Computed values

PBE0@PBE predicts that orthorhombic Ge3Si5 in Cmm2 (+0.8% uniaxial deformation along [010]) has a calculated bandgap of 1.50 eV.
r2SCAN predicts that TaNbO5 in Pmc21 has a distance from Ta to its farthest first-shell neighbor of 2.048 Å.
GW (G0W0@PBE) predicts that tetragonal BTO (-0.75% biaxial strain parallel to (100)) has a calculated minimum direct energy gap of 3.583 eV. In the lab, unstrained BaTiO3 (P4mm) shows a smallest direct gap of 3.05 eV (298 K, optical absorption).
r2SCAN+rVV10 predicts that orthorhombic Pt3Zn3TlSn in Amm2 has a calculated bandgap of 0.00 eV.
PBE gives monoclinic GaAlO3 in Cm (-2.25% biaxial strain in (100), no Poisson relaxation) a calculated minimum direct energy gap of 3.710 eV. In the lab, GaAlO3 (alloy, R-3c) shows a band gap of 6.45 eV (film, XPS energy-loss onset).
PET-OMat-S (machine-learned potential) predicts that orthorhombic In2AlN3 in Cmc21 (-1.6% biaxial strain parallel to (100)) has a volume of 13.7 A^3/atom.
GFN1-xTB (tight binding) predicts that Ga3PAs2 in P3m1 (+1% biaxial strain in the (0001) plane) has a min. optical phonon freq. at Γ (imag. as negative) of 46.86 1/cm.
PET-OMat-S (machine-learned potential) gives rhombohedral In8N7As in R3 a compression modulus of 98 GPa.
PBE predicts that fcc copper (+1.6% uniaxial deformation along [110], cell otherwise fixed) has an average DOS within approximately ±0.2 eV of the Fermi level of 0.300 states/eV per atom, an average band velocity magnitude at EF of 10.88 10⁵ m/s, a strain-induced change in total energy of 2.034 meV atom⁻¹ and a tension-positive uniaxial stress of 3.108 GPa.
PBE gives InBN2 in R3m a hole effective mass (harmonic mean over directions) of 0.308 m0.
SevenNet-l3i5 (machine-learned potential) predicts that monoclinic CoPd3Ni2 in C2/m (-4.5% uniaxial deformation along [001]) has a strain-induced change in total energy of 12.45 meV atom⁻¹ and a tension-positive uniaxial stress of -5.920 GPa.
PBE gives Be5Pd in F-43m (-0.5% biaxial strain in the (110) plane) a volume of 8.9 A^3/atom.
RPBE predicts that tetragonal Al5P4Sb in I-4 has a calculated minimum direct energy gap of 1.747 eV.
SevenNet-0 (machine-learned potential) gives HfWTi2C4 in C2/m an enthalpy of formation of -0.73 eV per atom.
PET-OMat-S (machine-learned potential) predicts that trigonal Ga5SbAs6 in P3m1 has an enthalpy of formation of -0.19 eV per atom.
GFN1-xTB (tight binding) predicts that trigonal CSi3 in P3m1 has an isotropic shear modulus μ (Hill approximation) of 63.10 GPa, an E_VRH of 160.1 GPa, a c11 of 191.5 GPa, a c12 of 60.59 GPa, a c13 of 67.23 GPa and a c33 of 281.6 GPa.
r2SCAN predicts that Mg6ZnO7 in R-3m has a cell parameter a of 2.981 Å, a c lattice constant of 51.06 Å, a ρ_calc of 4.098 g cm⁻³, an average nearest-neighbor distance ⟨dNN⟩ of 2.103 Å, a shortest Zn–neighbor distance in the first coordination shell of 2.132 Å and a distance from Zn to its farthest first-shell neighbor of 2.132 Å.
revPBE predicts that cubic lanthanum titanium trioxide in Pm-3m has an average DOS within approximately ±0.2 eV of the Fermi level of 0.442 states/eV per atom.
SevenNet-0 (machine-learned potential) predicts that Ga3AlN4 in Cm (-3% uniaxial strain along [001]) has a volume of 11.3 A^3/atom.
PBE gives orthorhombic dicesium trisulfide (Cs2S3) in Cmc21 a volume of 36.8 A^3/atom. As measured, it has a volume of 34.21 Å³/atom (diffraction).
r2SCAN+rVV10 predicts that WN in P63mc (on the lattice of NbN) has an average DOS within approximately ±0.2 eV of the Fermi level of 0.802 states/eV per atom and an average band velocity magnitude at EF of 3.065 10⁵ m/s.
PBE predicts that breathing pyrochlore CuGaCr4S8 (+1% uniaxial deformation along [111]) (remark: doubtful) has an average DOS within approximately ±0.4 eV of the Fermi level of 0.110 states/eV per atom, a spin polarisation in the vicinity of the Fermi level of 41.55 % and a tension-positive uniaxial stress of 1.298 GPa.
SevenNet-l3i5 (machine-learned potential) predicts that 10H-zinc sulphide in P63mc (initially P63mc) has an enthalpy of formation of -0.82 eV per atom. As measured, ZnS (F-43m) has a formation enthalpy of -206.1 kJ/mol.
PBE gives monoclinic lithium tellurite (Li2TeO3) in Cc (+1% biaxial strain parallel to (100)) an electron effective mass m* of 0.89 m0.